orthorhombic palladium monogermanide / PET-OMAD-S (machine-learned potential) / volume: 15.8 Å³ per atom [experiment: volume 15.75 Å³/atom (diffraction)]
Sn2AsI (R-3m) / PET-MAD-S 1.6 (machine-learned potential) / volume: 31.2 Å³ per atom
Al4Ga4N5P3 (I-42m) / LDA / volume: 13.6 Å³ per atom
N4Ti3Zr (C2/m) / PBE / volume: 10.3 Å³ per atom
GaO3Sc (R3c) / MACE-MPA-0 (machine-learned potential) / volume: 11.0 Å³ per atom
AgGaSeTe (P3m1) / PBEsol / volume: 21.9 Å³ per atom
CCrNTi (P4/mmm) / LDA (remark: not the ground state) / volume: 8.8 Å³ per atom
NiAs-type scandium monotelluride (P63/mmc) / MACE-MPA-0 (machine-learned potential) / volume: 25.6 Å³ per atom
AlGa2In2P5 (Cm) / PET-OMAD-S (machine-learned potential) / volume: 22.1 Å³ per atom
MnFeNi2 (Pmmm) / MACE-MPA-0 (machine-learned potential) (remark: doubtful: it relaxed to a cell whose proportions differ from the given one's by over 8%) / volume: 11.6 Å³ per atom
cupric oxide (P42/mmc) / PBE / volume: 11.3 Å³ per atom [experiment: CuO (C2/c): volume 10.13 Å³/atom (diffraction)]
AlO6ScY2 (P-6m2) / PBE / volume: 12.9 Å³ per atom
GaLiMg2 (Fm-3m) / revTPSS / volume: 18.0 Å³ per atom [experiment: volume 17.72 Å³/atom (diffraction)]
Al2B3GaIn4Sb10 (C2) / r²SCAN / volume: 27.7 Å³ per atom
A15 niobium-tin (Pm-3n) / PBE / volume: 18.8 Å³ per atom [experiment: volume 18.42 Å³/atom (diffraction)]
BiSbTe3 (P2/m) / PBE+D3(BJ) / volume: 33.1 Å³ per atom
AgMg2Pt (P4/mmm) / PBEsol / volume: 16.5 Å³ per atom
GaGeIn8La6 (I4/m) / optB88-vdW / volume: 29.0 Å³ per atom
Ge2NiRu (P21) / PET-OMat-S (machine-learned potential) / volume: 13.8 Å³ per atom
Al2BiO6Sc (R3) / PBE / volume: 10.7 Å³ per atom
Ga3O6Sc (R3) / WC / volume: 10.3 Å³ per atom
MgO5SnTi (Cmc21) / SevenNet-l3i5 (machine-learned potential) / volume: 12.6 Å³ per atom
Ga2NP (P3m1) / PBE / volume: 16.1 Å³ per atom
GaIn4Sb5 (Imm2) / PET-MAD-S 1.6 (machine-learned potential) / volume: 33.7 Å³ per atom
B2 MgAg (Pm-3m) / PW91 / volume: 18.5 Å³ per atom [experiment: volume 18.00 Å³/atom (diffraction)]
Ge3PbScTa (C2) / PET-OMAD-S (machine-learned potential) / volume: 18.4 Å³ per atom
1T-platinum ditelluride / MACE-MPA-0 (machine-learned potential) / volume: 26.1 Å³ per atom [experiment: volume 24.43 Å³/atom (diffraction)]
H2O2Zn (P-3m1) / MACE-MPA-0+D3(BJ) (machine-learned potential) / volume: 8.3 Å³ per atom [experiment: H2O2Zn (P212121): volume 10.69 Å³/atom (diffraction)]
NaKHCl (I-4m2) / MACE-MPA-0 (machine-learned potential) / volume: 24.0 Å³ per atom
MnNbP (Pnma) / PBE / volume: 13.1 Å³ per atom
AsNbPTa (Imm2) / SevenNet-l3i5 (machine-learned potential) / volume: 17.0 Å³ per atom
titanium monosilicide (Cmmm) / PBEsol / volume: 14.1 Å³ per atom